How well do first-principles methods describe Ce3Pd3Bi4 (I-43d)?

### Lattice constant a
| source | value | notes |
|---|---|---|
| BEEF-vdW | 10.17 Å | calculated |
| rev-vdW-DF2 | 9.991 Å | calculated |
| LDA | 9.813 Å | calculated |
| vdW-DF3-opt2 | 9.978 Å | calculated |
| r2SCAN | 10.11 Å | calculated |
| vdW-DF-cx | 9.913 Å | calculated |
| MS2 | 9.895 Å | calculated |
| RPBE | 10.16 Å | calculated |
| r2SCAN+D4 | 10.06 Å | calculated |
| PBEsol | 9.895 Å | calculated |
| revPBE | 10.14 Å | calculated |
| PBE | 10.07 Å | calculated |
| r2SCAN+D3 | 10.03 Å | calculated |
| revTPSS | 9.914 Å | calculated |
| measured | 10.052 Å | X-ray diffraction |
| measured | 10.058 Å | cubic Y3Sb4Au3 type, XRD |